Simulation summary

Calculations on Pd₃Ni₃GeSi₅ [P4mm, #99] (-2.4% uniaxial deformation along [110]) with DFT-LDA yield a calculated E_gap of 0.00 eV.

With mBJ, we obtain for Li₂Ba₂SbBi [P6̄m2, #187] an electron effective mass m* of 0.41 mₑ.

Calculations on Na₃TeF [Pm3̄m, #221] (+1.5% equibiaxial strain in (001)) with GGA-PBEsol yield an atomic volume of 20.7 Å³/atom.

With HSE, we obtain for TaCuTe₅ [Cmcm, #63] a calculated E_gap of 0.00 eV.

With rev-vdW-DF2, we obtain for Hf₅Se₉Te [P3m1, #156] (+1% equibiaxial strain in (0001)) an atomic volume of 25.7 Å³/atom.

Calculations on face-centered cubic Pd with AM05 yield an atomic volume of 14.5 Å³/atom. In the lab, Pd (Fm-3m) shows a volume of 14.71 Å³/atom (diffraction).

With GGA-PBEsol, we obtain for NiAs-type IrSn [P63/mmc] (+0.75% biaxial strain in the (11-20) plane) a mean density of states in a window of roughly ±0.2 eV centred on E_F of 0.388 states/eV per atom, an average v_F of 7.867 10⁵ m/s, a strain energy of 1.400 meV/atom and a mean in-plane stress σ_∥ (positive = tensile) of 1.632 GPa.

With HSE, we obtain for Cs₃ScF₆ [Fm3̄m, #225] (lattice parameters set to Rb₃ScF₆ values) a calculated direct band gap of 8.751 eV and a median photon energy of the optical transitions of 15.04 eV.

Calculations on GaAl₄P₂As₃ [I4̄m2, #119] with HSE yield an elastic modulus C33 of 126.9 GPa, an elastic modulus C44 of 61.42 GPa, a Poisson's ratio (Voigt–Reuss–Hill average) of 0.247, an empirical Vickers hardness estimate of 7.288 GPa, a longitudinal wave velocity of the polycrystalline aggregate of 6.379 km/s and a transverse acoustic velocity v_T in polycrystalline form of 3.696 km/s.

Calculations on LaAu₂GeSb [P4/nmm, #129] with HSE yield a mean density of states in a window of roughly ±0.2 eV centred on E_F of 0.234 states/eV per atom.

With PET-MAD-S 1.6 (machine-learned potential), we obtain for Hf₂SC MAX phase an enthalpy of formation of -1.53 eV atom⁻¹.

With rVV10, we obtain for C₉H₅N [P1̄, #2] (+0.75% equibiaxial strain in (001)) an orientationally averaged effective hole mass (harmonic average) of 2.655 mₑ, a strain energy of 0.070 meV/atom and a mean in-plane stress σ_∥ (positive = tensile) of 0.142 GPa.